Simulation summary

tetragonal Ba₅Ga (space group P4/mmm); r²SCAN; highest magnetic moment on any atom 0.23 μ_B; saturation magnetization 0.00 T; unsigned degree of spin polarisation at EF 37 %; energy of the lowest non-ferromagnetic order relative to the ferromagnetic state 96.5 meV per magnetic atom
Mg2NiGeO5 (space group Cm); r²SCAN; highest magnetic moment on any atom 1.61 μ_B; saturation magnetization 0.00 T; energy of the lowest non-ferromagnetic order relative to the ferromagnetic state -39 meV per magnetic atom
tetragonal V₃Al₂ (space group I4/mmm); r²SCAN; highest magnetic moment on any atom 1.97 μ_B; saturation magnetization 0.00 T; unsigned degree of spin polarisation at EF 0.0 %; energy of the lowest non-ferromagnetic order relative to the ferromagnetic state -48.4 meV per magnetic atom
cubic CeAuIn (space group F4̄3m); r²SCAN; highest magnetic moment on any atom 0.90 μ_B; unsigned degree of spin polarisation at EF 0.0 %
Fe2RuGe (space group F-43m); r²SCAN; highest magnetic moment on any atom 2.93 μ_B; saturation magnetization 1.25 T; unsigned degree of spin polarisation at EF 42 %; energy of the lowest non-ferromagnetic order relative to the ferromagnetic state 90 meV per magnetic atom; vs measured: Fe2RuGe (alloy, disordered inverse Heusler (XA, Hg2CuTi type), F-43m): ordered moment = 2.49 μB (for Fe, 300 K, neutron powder diffraction)
Sc2Cu (space group I4/mmm); r²SCAN+rVV10; highest magnetic moment on any atom 0.25 μ_B; saturation magnetization 0.00 T; unsigned degree of spin polarisation at EF 0.0 %; energy of the lowest non-ferromagnetic order relative to the ferromagnetic state -9 meV per magnetic atom
ScIrHCl (space group Cmcm); r²SCAN+rVV10 (remark: the magnetic order is undecided); highest magnetic moment on any atom 0.33 μ_B; saturation magnetization 0.17 T; unsigned degree of spin polarisation at EF 64 %; energy of the lowest non-ferromagnetic order relative to the ferromagnetic state 0.0 meV per magnetic atom
Ti4MoSb (space group P-3m1); r²SCAN; highest magnetic moment on any atom 1.03 μ_B; saturation magnetization 0.00 T; unsigned degree of spin polarisation at EF 0.0 %
trigonal Fe₂N (space group P3̄m1); r²SCAN; highest magnetic moment on any atom 3.00 μ_B; saturation magnetization 0.00 T; unsigned degree of spin polarisation at EF 0.0 %; energy of the lowest non-ferromagnetic order relative to the ferromagnetic state -74 meV per magnetic atom; vs measured: Fe2N (Pbcn): ordered moment = 0.06 μB (for Fe, average moment per Fe); Fe2N (ζ, Pbcn): saturation moment per atom = 0.033 μB (0 K)
NiAs-type VP; r²SCAN+rVV10; highest magnetic moment on any atom 1.09 μ_B; saturation magnetization 0.00 T; unsigned degree of spin polarisation at EF 0.0 %; energy of the lowest non-ferromagnetic order relative to the ferromagnetic state -47 meV per magnetic atom
orthorhombic EuCN₂ (space group Pnma); r²SCAN; highest magnetic moment on any atom 6.74 μ_B; saturation magnetization 1.27 T; energy of the lowest non-ferromagnetic order relative to the ferromagnetic state 5 meV per magnetic atom
rhombohedral MnFe₃Rh₄ (space group R3̄m); r²SCAN; highest magnetic moment on any atom 3.95 μ_B; saturation magnetization 1.96 T; unsigned degree of spin polarisation at EF 61 %; energy of the lowest non-ferromagnetic order relative to the ferromagnetic state 23 meV per magnetic atom
trigonal Ba₂TiWS₆ (space group P3̄m1); r²SCAN+rVV10 (remark: the magnetic order is undecided); highest magnetic moment on any atom 0.29 μ_B; saturation magnetization 0.02 T; unsigned degree of spin polarisation at EF 63 %; energy of the lowest non-ferromagnetic order relative to the ferromagnetic state 0.0 meV per magnetic atom
gamma-LiFeO₂; r²SCAN; highest magnetic moment on any atom 3.84 μ_B; saturation magnetization 0.00 T; energy of the lowest non-ferromagnetic order relative to the ferromagnetic state -234 meV per magnetic atom; vs measured: ordered moment = 4.5 μB (tetragonal, for Fe, 77 K)
tetragonal ZrHg (space group P4/mmm); r²SCAN (remark: the magnetic order is undecided); highest magnetic moment on any atom 0.50 μ_B; saturation magnetization 0.00 T; unsigned degree of spin polarisation at EF 0.0 %; energy of the lowest non-ferromagnetic order relative to the ferromagnetic state -3 meV per magnetic atom
trigonal Li₆CuCo₂O₆F₃ (space group P3̄1m); r²SCAN+U (remark: the magnetic order is undecided); highest magnetic moment on any atom 1.01 μ_B; saturation magnetization 0.16 T; energy of the lowest non-ferromagnetic order relative to the ferromagnetic state 0.0 meV per magnetic atom